First-principles data

PBE predicts that rhombohedral GaP in R-3m (+3.6% biaxial strain in the (0001) plane) has a volume of 22.7 Å³ per atom. When unstrained GaP (F-43m) is measured, the volume is 20.24 Å³/atom (diffraction).
HSE06 predicts that rhombohedral GeSb2Te4 in R3m (remark: doubtful: the step to a band edge, which was taken from another method's bands, may not hold here) has a computed smallest direct gap of 0.324 eV.
GFN1-xTB (tight binding) gives orthorhombic ordered AgCl0.5Br0.5 in Imma (+3.6% biaxial strain in the (001) plane, other dimensions held) an energy relative to the unstrained cell of 20.45 meV/atom and a mean in-plane stress, positive in tension of 3.548 GPa.
WC gives O3-NaCoO2 in R-3m a hole mass (harmonic mean over directions) of 4.272 m_e.
PBEsol gives tetragonal CrHfCN in P4/mmm a longitudinal speed of sound in a polycrystal of 6.812 km/s, a transverse speed of sound in a polycrystal of 4.046 km/s and an elastic Debye temperature of 611.5 K.
PBEsol gives monoclinic ZnV2O6 in C2 (+0.5% uniaxial strain along [001]) (remark: doubtful) a hole mass (harmonic mean over directions) of 2.893 m_e.
LDA gives rhombohedral ordered In0.6Ga0.4As in R3m (+1.6% biaxial strain in the (11-20) plane) a volume of 26.0 Å³ per atom.
r²SCAN predicts that 8H-SiC in P63mc (-3% uniaxial strain along [0001]) has a mean electron mass of 0.38 electron masses. Experiment gives unstrained SiC (alpha, wurtzite, P63mc) an electron mass of 0.6 m_e (300 K).
MACE-MPA-0 (machine-learned potential) predicts that W5Ge4Si6 in Cm (+2% biaxial strain in the (001) plane) has an energy relative to the unstrained cell of 17.35 meV/atom and a mean in-plane stress, positive in tension of 9.394 GPa.
optB86b-vdW gives hexagonal CoCu in P-6m2 a volume of 11.2 Å³ per atom.
rigid-ion Morse (force field) gives monoclinic ZnSiO3 in Cm (-1% uniaxial strain along [001]) a volume of 10.0 Å³ per atom. When unstrained ZnSiO3 (C2/c) is measured, the volume is 11.05 Å³/atom (diffraction).
SevenNet-0 (machine-learned potential) predicts that rhombohedral RuCo2PtSi4 in R-3m (remark: doubtful: it relaxed to a cell whose proportions differ from the given one's by over 8%) has a shear modulus (Hill average) of 31.35 GPa, a Young's modulus (Hill average) of 89.15 GPa, an elastic constant C11 of 252.6 GPa, an elastic constant C12 of 175.3 GPa, an elastic constant C13 of 175.4 GPa and an elastic constant C33 of 190.8 GPa.
PBEsol gives AgCu3In2 in Amm2 (+2.4% biaxial strain in the (001) plane, other dimensions held) (remark: doubtful) an energy relative to the unstrained cell of 11.30 meV/atom.
PBE gives orthorhombic Cs2SnBr3I3 in Fmm2 a computed band gap of 0.32 eV. In the lab, Cs2SnBr3I3 (cubic, Fm-3m) shows a band gap of 1.43 eV.
r²SCAN gives tetragonal CoRuGeSi in P4mm (-2% biaxial strain in the (110) plane) a computed band gap of 0.00 eV.
PBEsol gives hexagonal ordered ScIn0.5Al0.5O3 in P-6m2 an energy of formation of -2.87 eV per atom.
PBEsol predicts that rhombohedral Ga2InN3 in R3 (-0.8% uniaxial strain along [0001]) has a hole mass (harmonic mean over directions) of 0.291 m_e, an energy relative to the unstrained cell of 0.723 meV/atom and a uniaxial stress, positive in tension of -2.167 GPa.
PBEsol gives tetragonal ordered CdS0.4Se0.4Te0.2 in I-4m2 (at 0.5 GPa) a change in volume of -0.920 %.
r²SCAN predicts that orthorhombic Mg6SeTe5 in Cmmm (+0.8% biaxial strain in the (001) plane) has a longest distance from Te to its first shell of neighbours of 3.226 Å and a strain normal to the (001) plane of -0.475 %.
vdW-DF-cx predicts that tetragonal CsRbFCl in P4mm has a mean electron mass of 0.45 electron masses.
PBEsol predicts that orthorhombic Fe3Co3Pt2 in Pmmm has a net moment of 1.76 μB per atom.
PBEsol predicts that orthorhombic Ge2Si5C in Pmm2 has a lattice constant a of 3.704 Å, a lattice constant b of 7.427 Å, a lattice constant c of 5.229 Å, a density of 3.436 g/cm³, a mean distance to the nearest neighbour of 2.159 Å and a shortest distance from Si to its first shell of neighbours of 1.923 Å.
MACE-MPA-0 (machine-learned potential) gives monoclinic RuCo3Si8 in C2/m an energy of formation of -0.42 eV per atom.
optB86b-vdW predicts that simple cubic Sn (at 8 GPa) has a density of states within about 0.2 eV of the Fermi level of 0.508 states/eV per atom and a mean Fermi velocity of 13.74 10⁵ m/s.